[DFT-PBEsol] In2GaAs3 [I-4m2, tetragonal], lattice parameters set to In2GaP3 values: average nearest-neighbour interatomic distance = 2.460 Å, average distance from the As site to its 4 nearest neighbors = 2.484 Å
[DFT-PBE] ZrGeSi2N4O2 [P1, triclinic]: ρ = 3.568 g/cm^3, average nearest-neighbour interatomic distance = 1.728 Å, cell parameter a = 5.166 Å, b = 5.613 Å, c = 5.632 Å, average distance from the Zr site to its 4 nearest neighbors = 2.044 Å
[DFT-PBEsol] InNb2AsS4 [P-3m1, trigonal] (remark: doubtful: it includes the strain energy of another functional's geometry): E_f = -0.86 eV per atom
[DFT (LDA)] K3BiNb2O9 [P4mm, tetragonal] (remark: doubtful): density of states within about 0.4 eV of the Fermi energy = 0.163 states/eV per atom
[DFT-r2SCAN] Ba2GaVO6 [Pmm2, orthorhombic]: hole effective mass (harmonic mean over directions) = 1.499 m₀
[HSE06@PBE] MgZn4CdO6 [P3m1, trigonal], (0001) in-plane biaxial strain of +1.6%, no out-of-plane cell relaxation: calculated direct gap E_g,dir = 1.889 eV
[DFT-r2SCAN] NiTeSe [P3m1, trigonal], [0001] axis strained by +2%, remaining dimensions unchanged: density of states within about 0.2 eV of the Fermi energy = 0.431 states/eV per atom, average Fermi velocity = 5.490 10⁵ m/s
[CHGNet 0.3.0 (machine-learned potential)] BaCaNb2O6 [P4/mmm, tetragonal], under 10 GPa pressure: volume per atom = 13.1 Å^3/atom
[DFT-r2SCAN] rhombohedral AlF3 (remark: doubtful: two programs disagree under PBEsol): hole effective mass (harmonic mean over directions) = 5.126 m₀
[r2SCAN+rVV10] rhombohedral Sb2Se3: volume per atom = 27.2 Å^3/atom [experiment: Sb2Se3 (Pnma): volume 27.09 Å³/atom (diffraction)]
[DFT-PBEsol] chalcopyrite AgInSe2, biaxially strained by -1% in the (001) plane: calculated energy gap = 0.00 eV [experiment: unstrained AgInSe2 (I-42d): band gap 1.18 eV]
[PBE+D3(BJ)] Bi3SbTe6 [Cm, monoclinic], biaxially strained by +1% in the (100) plane: strain energy E_s = 1.309 meV atom⁻¹, mean in-plane stress (negative in compression) = 0.630 GPa
[DFT-r2SCAN] SnZrSe4 [I-4, tetragonal], biaxially strained by +2% in the (001) plane: conduction-band effective mass = 0.67 m₀
[MACE-MPA-0 (machine-learned potential)] SrSnO3 [P63mc, hexagonal]: E_f = -2.16 eV per atom
[DFT-PBEsol] GeBiAsTe4 [I-4m2, tetragonal], lattice parameters set to GeBiSbTe4 values: average nearest-neighbour interatomic distance = 2.990 Å, average distance from the As site to its 6 nearest neighbors = 3.002 Å
[DFT-r2SCAN] rock-salt HfC [Fm-3m]: isotropic Poisson ratio (VRH) = 0.187, longitudinal wave speed c_L in a polycrystal = 6.397 km/s, isotropic aggregate V_S = 3.968 km/s, Debye temperature Θ_D from the average sound velocity = 562.2 K [experiment: Poisson's ratio 0.16, Debye temperature 549 K (calorimetric, per gram-atom of alloy, low-temperature heat capacity)]
[HSE06@PBE] ordered Ga0.5Al0.5As [P3m1, trigonal]: calculated direct gap E_g,dir = 1.601 eV
[WC] AlSe, nanosheet, uniaxially strained by +1.5% along a shortest lattice vector: hole effective mass (harmonic mean over directions) = 0.731 m₀
[MACE-MPA-0+D3(BJ) (machine-learned potential)] YSc3GaN5 [R3m, rhombohedral]: volume per atom = 11.4 Å^3/atom
[DFT-r2SCAN] ZnSnSb2 [I-42d, tetragonal], biaxially strained by +2.4% in the (001) plane: volume per atom = 32.4 Å^3/atom
[DFT (LDA)] PtPdGeSi [Pm, monoclinic], under uniaxial strain of -3% in the [100] direction: density of states within about 0.2 eV of the Fermi energy = 0.251 states/eV per atom
[rSCAN] CoV2RuO6 [R3, rhombohedral] (remark: doubtful): total magnetic moment per atom = 0.50 μB/atom
[DFT-PBEsol] CsCl-type InRh [Pm-3m]: K_0 = 175 GPa
[DFT-PBE] ordered Mg0.5Zn0.5O [Pmn21, orthorhombic], under uniaxial strain of +2% in the [010] direction: longest O bond length in the first coordination shell = 2.057 Å, average transverse strain = -0.723 %